Computed values

* W2CuGa (Pmmm): optPBE-vdW DOS within ~0.2 eV of E_F 0.527 states/eV per atom
* MgBe3Se4 (P-43m): PBEsol calculated band-gap energy 2.59 eV
* As2In3Sb (Imm2): r2SCAN ΔE_f -0.33 eV atom⁻¹
* CuInO6Sn2 (R3): PBEsol lowest optical phonon frequency at Γ (imaginary shown as negative) 86.80 cm^-1
* Ag2CaSSiTe3 (Cm): r²SCAN+D3(BJ)-ATM volume per atom 28.7 A^3/atom
* AtH4N (Imm2): r²SCAN+D3(BJ)-ATM volume per atom 16.7 A^3/atom
* AgRh (Pm-3m): MS-PBEl magnetic moment per atom 0.56 μB per atom
* Cd4MgS4Se (R3m), +2.4% biaxial strain in the (11-20) plane: r2SCAN (remark: without LO-TO splitting) highest optical phonon frequency at Γ 353 cm^-1
* titanium(II) oxide (P-62m), +1.5% biaxial strain in the (0001) plane: GFN1-xTB (tight binding) (remark: without LO-TO splitting) highest optical phonon frequency at Γ 453 cm^-1
* AlAs2Ga3Sb2 (P3m1): r²SCAN+SOC volume per atom 25.8 A^3/atom
* TiRh3 (Pm-3m): PBEsol DOS within ~0.2 eV of E_F 0.931 states/eV per atom, average v_F 4.037 10⁵ m/s
* BaAg2P2 (I4/mmm): MS1 ΔE_f -0.44 eV atom⁻¹
* BaBeHSb (P3m1): r²SCAN+D4 lowest optical phonon frequency at Γ (imaginary shown as negative) 108.9 cm^-1, mean electronic dielectric constant ε_∞ 8.966, direction-averaged n(0) 2.994, linear birefringence (e-ray index minus o-ray index) -0.297
* CdMg2Se4Zn (Cm): r2SCAN ΔE_f -1.12 eV atom⁻¹
* ordered Sn0.125Si0.875 (R3m): r2SCAN (remark: doubtful) lattice contribution to the c-axis thermal conductivity at 300 K 20.95 W/(m·K)
* Ge4O9Sr (C2): r²SCAN+rVV10 ΔE_f -2.14 eV atom⁻¹
* AuPt2Zn (I-4m2), -2% biaxial strain in the (001) plane: r2SCAN lowest optical phonon frequency at Γ (imaginary shown as negative) 82.26 cm^-1
* CdMgSe3Zn (R3m): HSEsol C13 39.37 GPa, C33 98.71 GPa, C44 15.88 GPa, Poisson's ratio ν_H in the Hill approximation 0.349, polycrystalline longitudinal sound velocity 4.135 km s⁻¹, transverse sound velocity v_t of the polycrystalline aggregate 1.992 km s⁻¹
* ZrNi2Si2 (I4/mmm), -0.75% uniaxial strain along [001]: MS1 volume per atom 13.5 A^3/atom; vs lab value: unstrained ZrNi2Si2 (I4/mmm): volume = 13.61 Å³/atom (diffraction)
* Cu2HgSiS4 (I-42m): evGW0@r²SCAN calculated band-gap energy 1.22 eV
* In3NP2 (Imm2): PBEsol (remark: without LO-TO splitting) highest optical phonon frequency at Γ 503 cm^-1
* Bi2In4PSb (I-4), +3% biaxial strain in the (001) plane: PBEsol E_strain 9.684 meV atom⁻¹, half-trace of the in-plane stress tensor (compression negative) 1.481 GPa
* CsH6RbSi (F-43m): r2SCAN ε(0) 5.9
* FeMnNb (Imma): r²SCAN+SOC DOS within ~0.2 eV of E_F 1.211 states/eV per atom